Calculated properties

Formula, Symmetry, Case, experiment, Functional, Result
SrCa2SSe2, Immm, -, -, r²SCAN, ω_max(Γ) of the simulation cell 234.6 1/cm; mixing energy relative to Sr3SSe2 and Ca3SSe2 in the Immm structure 14.72 meV per atom
MoW4Nb, P3m1, -, -, PBEsol, product of resistivity and electron mean free path along the c direction 8.153 10⁻¹⁶ Ω m²; Poisson's ratio from the Hill-averaged bulk and shear moduli 0.299; polycrystalline longitudinal sound velocity 5.412 km s⁻¹; aggregate shear-wave velocity VS 2.898 km s⁻¹; Debye temperature from elastic constants 383.3 K
AgTi, Pmma, -, "AgTi (P4/nmm): formation enthalpy -3.199 kJ/mol (powder, direct synthesis calorimetry)", rMS-RPBEl, ΔHf -0.03 eV atom⁻¹
CrHfWN3, P3m1, on the lattice of CrTiWN3, -, TM, DOS near EF (about ±0.2 eV) 0.436 states/eV per atom